First-principles data

Calculations on ordered AlP0.75As0.25 (Amm2, no. 38) ((001) in-plane biaxial strain of -1.2%) with GFN1-xTB (tight binding) (remark: without LO-TO splitting) yield a highest Γ-point phonon frequency of 392 cm^-1.

When unstrained Al2O3 (corundum, R-3c) is measured, the highest zone-centre phonon is 751 cm⁻¹ (ceramic, Raman backscattering). Calculations on Al2O3 (R3m) (-1% biaxial strain in the (0001) plane) with GGA-PBE (remark: without LO-TO splitting) yield a highest Γ-point phonon frequency of 862 cm^-1.

With DFT-LDA, we obtain for YHF (F-43m) (at 12 GPa) (remark: doubtful; without LO-TO splitting) a highest Γ-point phonon frequency of 1102 cm^-1.

With PW91, we obtain for InScSe3 (P6_3/mmc, no. 194) (remark: without LO-TO splitting) a highest Γ-point phonon frequency of 295 cm^-1.